Computed values

compound & space group & case & method & remark & result & measured \\
\hline
BiCl$_6$CuTl & C2 & (100)-oriented surface, 3.5 Å slab & r2SCAN+rVV10 & - & theoretical band gap 1.10 eV & - \\
RuTa$_4$W$_3$ & Pmmm & neutral tantalum vacancy (next to 8 W), calculated in a cell of 32 atoms & r²SCAN & - & mean outward shift of the defect site's first shell of neighbours -0.044 Å; largest shift of a host atom 0.058 Å & - \\
CuGa$_2$PtSr & Cmme & germanium-for-gallium substitution (5-fold site), substitution level 1/12 & PET-OMat-S (machine-learned potential) & - & substitution energy -0.13 eV & - \\
CsCNSe & Pnma & - & HSE06 & - & lattice constant a 8.330 Å; lattice constant b 6.598 Å; lattice constant c 8.608 Å; density 3.340 g/cm³; mean distance to the nearest neighbour 1.845 Å; shortest distance between two atoms 1.174 Å & a = 8.119, b = 6.339, c = 8.481 Å (single crystal, single-crystal X-ray diffraction, on the paper's own axes) \\
Cu$_4$P$_2$Sc & R$\bar{3}$m & (11$\bar{2}$0)-oriented surface, 9.8 Å slab & r²SCAN & - & work function 4.44 eV & - \\
Cl$_2$Cs & C2/m & (010)-oriented surface, 7.1 Å slab & HSE06 & - & theoretical smallest direct gap 2.243 eV & - \\
Al6PAs5 & C2 & - & HSE06 & - & formation energy -0.64 eV/atom & - \\
UAuSn & P63/mmc & (11-20) surface, 10.0 Å film & PBEsol & - & density of states within about 0.2 eV of the Fermi level 1.449 states/eV per atom; spin polarisation near the Fermi level 56.80 %; largest spin moment on one atom 2.473 μB & - \\
Au$_4$BaSr & Immm & (100)-oriented surface, 9.5 Å slab & r²SCAN & doubtful & density of states within about 0.2 eV of the Fermi level 0.298 states/eV per atom & - \\
Ca$_2$InPd$_4$Sn & - & slab model of the (10$\bar{1}$0) surface, t ≈ 8 Å, outermost Ca atoms replaced with Sr & r²SCAN & doubtful & density of states within about 0.2 eV of the Fermi level 0.442 states/eV per atom & - \\
CoRhScSi$_2$ & I$\bar{4}$m2 & neutral antisite rhodium on the cobalt sublattice, pure-element reservoirs, 25-atom supercell & PBEsol & - & formation energy -0.56 eV & - \\
Co$_3$Fe$_{13}$ & P4/mmm & - & r²SCAN & - & density 8.116 g/cm³; mean distance to the nearest neighbour 2.458 Å; lattice constant a 5.693 Å; lattice constant c 5.699 Å; mean distance from Co to its 8 nearest neighbours 2.461 Å & - \\
Mg2AgGaSe3S & Cm & - & TASK & - & median energy of the optical transitions 7.738 eV & - \\
FeGe$_2$Nb & P4/nmm & (100)-oriented surface, 7.2 Å slab & HSE06 & doubtful: it includes the strain energy of another functional's geometry & surface energy 2.17 J/m2 & - \\
Au$_8$Ga$_2$Mg & C2/m & (100)-oriented surface, 14.2 Å slab & r²SCAN & - & work function 4.59 eV & - \\
Rb4Cd2PbSn & Amm2 & - & PBEsol & - & bulk modulus 13 GPa & - \\
CuCdAlTe3 & Cm & (010) surface, 8.7 Å film & WC & doubtful: it includes the strain energy of another functional's geometry & surface energy 0.40 J/m2 & - \\
Cd$_5$Pb$_3$S$_6$Te$_2$ & Cm & neutral cadmium vacancy (site 4 of 5), pure-element reservoirs, 32-atom supercell & r2SCAN+SOC & doubtful: it includes the strain energy of another functional's geometry & formation energy 1.78 eV & - \\
manganese ditelluride & P$\bar{3}$m1 & vanadium-for-manganese substitution, substitution level 1/9 & PBEsol+DMFT & - & largest lasting moment of a d shell in the paramagnet 3.316 μB; largest instantaneous moment of a d shell 3.514 μB & - \\
β′-molybdic oxide & P2$_1$/c & yttrium-for-molybdenum substitution (site 2 of 2), substitution level 1/8 & PBEsol & - & lattice constant a 7.713 Å; lattice constant b 7.771 Å; lattice constant c 11.04 Å; mean distance from the doped site to its 6 nearest neighbours 2.189 Å; change in volume per atom 8.277 % & - \\
Hf$_3$S$_4$Se$_6$Ti$_2$ & - & vanadium-for-titanium substitution (next to 1 S and 5 Se) in a sheet, substitution level 1/4 & PBEsol & doubtful: the moment doesn't fit the electron count, so bands are partly filled on this k-mesh & net spin moment of the cell 1.667 μB; largest spin moment on one atom 1.239 μB & - \\
Zn2GeO4 & R-3 & - & WC & - & electron effective mass 0.27 m_e & - \\
HNa$_2$PZn & P2$_1$/m & (100)-oriented surface, 12.0 Å slab & r²SCAN & - & surface energy 0.31 J/m2 & - \\
FeGe$_2$Hf$_6$ & P31m & neutral antisite iron on the germanium sublattice, calculated in a cell of 27 atoms & PBEsol & - & density of states within about 0.4 eV of the Fermi level 0.983 states/eV per atom & - \\